Calculations on the (110) surface of CaCl2 (calcium chloride) [Fm-3m] (11.7 Å film) with HSEsol yield a calculated band gap of 5.74 eV. Measurements on bulk CaCl2 (Pnnm) find a band gap of 10.5 eV (single crystal, XPS and quantum yield).
Calculations on a free-standing 2D crystal of PtS2 (platinum disulfide) [P-3m1] (4 layers) with hybrid DFT (HSE06) yield a calculated band gap of 0.87 eV. Experimentally, PtS2 (1T layered, P-3m1) has a band gap of 1.03 eV (few layers, film, 3.8 nm, 77 K, STS).
Calculations on the monoclinic zirconia(010) surface [P21/c] (7.9 Å film) with DFT (r2SCAN) yield a calculated band gap of 2.55 eV. When bulk ZrO2 (P21/c) is measured, the band gap is 5.5 eV.
With GFN1-xTB (tight binding), we obtain for zinc-blende SiGe a calculated band gap of 0.34 eV. Experiment gives Si0.5Ge0.5 (alloy, amorphous) an optical gap of 1.43 eV (film, hydrogenated a-Si,Ge:H, about 50 at.% Ge, magnetron sputtered, Tauc plot).
With DFT (PBEsol), we obtain for the VW2Si6(010) surface [Immm] (7.8 Å film) a calculated band gap of 0.00 eV.
Calculations on the SnGeO4(100) surface [Cmmm] (9.7 Å film) with HSE06@PBE yield a calculated band gap of 2.13 eV.
With DFT (LDA), we obtain for SiSSe [P3m1] a calculated band gap of 0.58 eV.
With optB86b-vdW, we obtain for the WPb2(0001) surface [P6222] (12.7 Å film) a calculated band gap of 0.00 eV.
With revPBE, we obtain for the InGa2P2Sb(11-20) surface [P3m1] (4.1 Å film) a calculated band gap of 1.72 eV.
With HSE06@PBE, we obtain for the Ga3AlAs4(010) surface [Cm] (8.2 Å film) a calculated band gap of 1.71 eV. In experiments on Ga0.75Al0.25As (alloy, F-43m), the band gap is 1.81 eV (film, 300 K, direct, reflectivity).
Calculations on Cd3MgZn2O6 [P31m] with HSE06@PBE yield a calculated band gap of 1.76 eV.
Calculations on Si3Ge [P-4m2] with DFT (PBE) yield a calculated band gap of 0.39 eV.
Calculations on the corundum-type indium oxide(0001) surface (9.8 Å film) with DFT (PBE) yield a calculated band gap of 1.32 eV. In experiments on bulk In2O3 (corundum type, R-3c), the band gap is 3.0 eV (approximate).
With HSE06@PBE, we obtain for the SnGeS2(010) surface [Cm] (7.7 Å film) a calculated band gap of 1.23 eV.
Calculations on Li4Ag2BiSb [P-4m2] with AM05 yield a calculated band gap of 0.00 eV.
With DFT (PBE), we obtain for the (010) surface of CdHgZn2S4 [Cm] (5.9 Å film) a calculated band gap of 2.35 eV.
With hybrid DFT (HSE06), we obtain for a sheet of Sb2SSeTe [R3m] (1 layer) a calculated band gap of 1.29 eV.
Calculations on the HfPtSi(110) surface [F-43m] (4.3 Å film) with PW91 (remark: doubtful: the gap is so narrow that the bands may be crossed or inverted) yield a calculated band gap of 0.13 eV.
With HSE06@PBE, we obtain for a (101) film of HfO2 (about 9 Å thick) a calculated band gap of 6.20 eV.
Calculations on IrInBi [F-43m] with DFT (r2SCAN) yield a calculated band gap of 0.00 eV.
Calculations on the LaFeSi(100) surface [P4/nmm] (10.1 Å film) with vdW-DF-C09 yield a calculated band gap of 0.00 eV.
With DFT (r2SCAN), we obtain for a sheet of Ga2TeS a calculated band gap of 2.04 eV.
With PBE+D4, we obtain for rhombohedral BiAlO3 a calculated band gap of 2.83 eV.
With HSE06@PBE, we obtain for NaLiAg2In4S8 [C2] a calculated band gap of 2.20 eV.